First-principles data

Within r2SCAN, MoTi3Si2C6 [C2] (+2% biaxial strain in (001), no Poisson relaxation) is found to have a mean distance to the nearest neighbour of 1.969 Å, a shortest distance from Mo to its first shell of neighbours of 2.009 Å and a longest distance from Mo to its first shell of neighbours of 2.024 Å.
Within WC, wurtzite InSb is found to have a volume of 35 Å³/atom. As measured, InSb (F-43m) has a volume of 33.85 Å³/atom (diffraction).
MoTi3CN3 [Amm2] (-1% (001) biaxial strain) was studied in PBEsol, where its volume equals 9 Å³/atom.
Within PBE0@PBE, Zr2PbSrO6 [I-42m] is found to have a calculated smallest direct gap of 5.590 eV.
Within PBE, ordered Cd0.5Mg0.5CS3 [R-3] is found to have a mean electron effective mass of 0.51 m_e.
Within r2SCAN, Ni2Ge [Pnma] is found to have a density of states within about 0.4 eV of the Fermi level of 0.436 states/eV per atom.
Rh3LaSi2 [P6/mmm] was studied in PET-MAD-S 1.6 (machine-learned potential) (remark: without LO-TO splitting), where its highest zone-center phonon frequency equals 377 cm-1.
Within LDA, beta-H2CdO2 (-1.6% (0001) biaxial strain) is found to have a calculated smallest direct gap of 2.168 eV.